DFT results

r2SCAN meta-GGA run on ordered Ga0.5Al1.5O3 [R-3], (11-20)-oriented surface, d_slab = 9.7 Å finished: ionization potential = 7.75 eV
r2SCAN meta-GGA run on Mg3Zn2CdTe6 [P31m], (10-10) surface, 20.1 Å film finished: ionization potential = 5.77 eV
r2SCAN+D4 run on B2 KCl [Pm-3m], (110) surface, 10.6 Å film finished: ionization potential = 5.85 eV [experiment: KCl (Fm-3m): ionisation energy 8.72 eV (photoelectric threshold)]
optB88-vdW run on BiSbSTe2 [R3m], sheet, 2 layers (remark: doubtful) finished: ionization potential = 4.66 eV
HSE06@PBE run on LaYO3 [P-3m1], (11-20)-oriented surface, d_slab = 3.8 Å finished: ionization potential = 5.52 eV
DFT-LDA run on SiSn [Amm2], (010) surface, 8.4 Å film, hydrogen-capped finished: ionization potential = 4.63 eV
DFT-LDA run on CdI2-type PtSe2, 2D sheet, thickness of 2 layers finished: ionization potential = 5.15 eV
BLYP run on hexagonal ZnTe [P63mc], (11-20)-oriented surface, d_slab = 8.6 Å finished: ionization potential = 5.00 eV [experiment: ZnTe (cubic): ionisation energy 5.76 eV (298 K, photoelectric threshold)]
HSE06@PBE run on 3C-SiC, (110)-oriented surface, 4.7 Å film with H-terminated surfaces finished: ionization potential = 5.87 eV
DFT (PBE) run on thortveitite-type Sc2Si2O7, (110)-oriented surface, d_slab = 15.2 Å finished: ionization potential = 7.20 eV
HSE06@PBE run on alpha-GeSe, 2D sheet, thickness of 3 layers finished: ionization potential = 4.77 eV [experiment: GeSe (orthorhombic (GeS-type, Pnma)): ionisation energy 5.47 eV (photoemission)]
DFT-LDA run on rutile TiO2, (001)-oriented surface, d_slab = 5.8 Å finished: ionization potential = 7.11 eV [experiment: ionisation energy 7.36 eV (single crystal, (001) face, photoelectron spectroscopy)]